First-principles data

silicon(IV) sulfide (P6$_3$/mmc) by PBE+D3(BJ) -> volume 17.4 Å³/atom [experimental value: SiS2 (I-42d): volume 21.34 Å³/atom (diffraction)]
rhombohedral barium metatitanate (R3m), (10$\bar{1}$0)-plane biaxial strain: +1.6% by GGA-PBE (remark: doubtful) -> hole mass (harmonic mean over directions) 1.488 m_e